Compound; Space group; Case; experiment; Theory; Volume per atom [A^3/atom]
intermetallic Zr3PtNi2Zn3; P-62m; -; -; DFT (LDA); 15.3
intermetallic Ca2AuCu; Fm-3m; -; -; DFT (PBEsol); 22.1
In2Al2P3As; P-4m2; -; -; DFT (r2SCAN); 23.6
intermetallic WRuPtNi; Pmmm; -; -; DFT (r2SCAN); 13.7
Ga3AlNAs3; Pmm2; -; -; DFT (r2SCAN); 19.1
calcium tin telluride CaSn2Te3; P-3m1; -; -; DFT (r2SCAN); 32.8
CrB-type NbB; -; -; volume 11.39 Å³/atom (diffraction); r2SCAN+SOC; 11.4
GaAl2PAs2; I-4m2; -; -; vdW-DF3-opt1; 22.0
Cs2OsZnC6N6; Fm-3m; -; -; hybrid DFT (HSE06); 19.0
rubidium zinc phosphide Rb4ZnP2; R-3m; -; -; HISS; 38.5
ordered TiGa0.2Al0.8; P4/mmm; -; -; DFT (PBEsol); 15.6
intermetallic TiAu2; P4/nmm; -; TiAu2 (I4/mmm): volume 16.74 Å³/atom (diffraction); PET-MAD-S 1.6 (machine-learned potential); 17.2
F; I4/m; at a pressure of 1 GPa; -; PET-OMat-S+D3(BJ) (machine-learned potential); 14.9
cobalt carbide Co2C; Pnnm; under biaxial strain of -1.5% in the (001) plane; unstrained Co2C (Pnnm): volume 9.38 Å³/atom (diffraction); DFT (r2SCAN); 8.7
CsKH2S2; Pm; under biaxial strain of +1% in the (100) plane; -; PET-OMat-S (machine-learned potential); 29.3
MgAg2Al2; C2/m; +2.4% biaxial strain in the (001) plane; -; PET-MAD-S 1.6 (machine-learned potential); 17.9